DFT results

compound & space group & system & theory & remark & result & lab value \\
\hline
InGaPSb & No. 156 & - & HISS & - & V/N 26.7 Å³/atom & - \\
Cu₂CdSnSSe₃ & No. 8 & under uniaxial strain of +1% in the [010] direction & r2SCAN meta-GGA & - & V/N 23.7 Å³/atom & - \\
Ga₃AlSb₄ & No. 215 & under an applied pressure of 2 GPa & r2SCAN meta-GGA & doubtful: the differences between the cells may be largely numerical noise or rounding & softest optical mode frequency at q = 0 (negative if unstable) 36.49 cm^-1 & - \\
SiGe₇ & No. 115 & - & DFT-LDA & - & softest optical mode frequency at q = 0 (negative if unstable) 72.75 cm^-1 & - \\
CaCd₂ZnSe₄ & No. 160 & - & r2SCAN meta-GGA & - & hole eff. mass (directional harmonic avg.) 0.526 m_e & - \\
BaAg₂S₂ & No. 139 & - & DFT (PBEsol) & - & V/N 21.6 Å³/atom & BaAg2S2 (P-3m1): volume = 23.97 Å³/atom (diffraction) \\
SrSbPO₆ & No. 149 & - & DFT (PBEsol) & without LO-TO splitting & highest optical phonon frequency at Γ 740 cm^-1 & - \\
Sr₄SbTe₂Cl & No. 139 & -1.2% (100) biaxial strain & TM & - & E_strain 3.053 meV atom⁻¹; mean in-plane normal stress in the tension-positive convention -1.119 GPa & - \\
Ca₂MgBiAs & No. 36 & - & DFT (PBEsol) & - & V/N 27.1 Å³/atom & - \\
Al3B4N7 & R3m & at 5 GPa & HSE06 hybrid DFT & - & calculated band-gap energy 4.38 eV & - \\
BePb2SnTe4 & P2/m & - & r2SCAN meta-GGA & - & calculated band-gap energy 0.00 eV & - \\
LiZr₃ & No. 63 & - & r2SCAN meta-GGA & - & D(E) averaged from about 0.2 eV below to about 0.2 eV above E_F 1.064 states/eV per atom; G_Hill 19.73 GPa; isotropic Young's modulus in the Voigt–Reuss–Hill (VRH) scheme 53.77 GPa; ν (Hill average) 0.363; polycrystalline longitudinal sound velocity 4.156 km s⁻¹; polycrystalline shear wave velocity 1.928 km s⁻¹ & - \\
Ga3AlP2Sb2 & Pmm2 & - & DFT (PBEsol) & doubtful: the gap is so narrow that the bands may be inverted & hole eff. mass (directional harmonic avg.) 0.105 m_e & - \\
Zn₂CdHgS₃Se & No. 38 & +2.25% biaxial strain parallel to (100), zero out-of-plane strain & r2SCAN meta-GGA & - & softest optical mode frequency at q = 0 (negative if unstable) 29.10 cm^-1 & - \\
PbZnSe₂ & No. 8 & - & DFT (PBEsol) & - & CBM effective mass 0.69 m_e & - \\
Cd3Mg3S5Te & P3m1 & - & SevenNet-0 (machine-learned potential) & - & V/N 26.1 Å³/atom & - \\
MgRuGe₂O₆ & No. 12 & - & r2SCAN meta-GGA & - & bulk modulus 116 GPa & - \\
Ti3NbPd2 & P4/mmm & - & r2SCAN meta-GGA & without LO-TO splitting & highest optical phonon frequency at Γ 273 cm^-1 & - \\
In2Ga2P3Bi & Cmm2 & - & DFT (PBEsol) & - & V/N 25.3 Å³/atom & - \\
Mo₄Ir₃Rh & No. 139 & - & HSE06 hybrid DFT & - & D(E) averaged from about 0.4 eV below to about 0.4 eV above E_F 0.408 states/eV per atom; ω_max(Γ) of the simulation cell 215.4 cm^-1; ΔH_mix relative to MoIr (P4/mmm) and MoRh (P4/mmm) -3.861 meV atom⁻¹ & - \\
Ti₄Co₃Cu & No. 47 & under +1.5% shear between [100] and [010] & EAM (force field) & - & E_strain 0.870 meV atom⁻¹; σ_shear 1.298 GPa & - \\
La2InGa3Al4 & Amm2 & +0.8% uniaxial strain along [001] & r2SCAN meta-GGA & - & distance from In to its farthest first-shell neighbor 2.757 Å; average transverse strain -0.305 % & - \\
Ti₃Cu & No. 123 & - & PET-OMAD-S (machine-learned potential) & - & bulk modulus 112 GPa & - \\
VRuF₆ & No. 148 & - & HSE06 hybrid DFT & without LO-TO splitting & highest optical phonon frequency at Γ 640 cm^-1 & - \\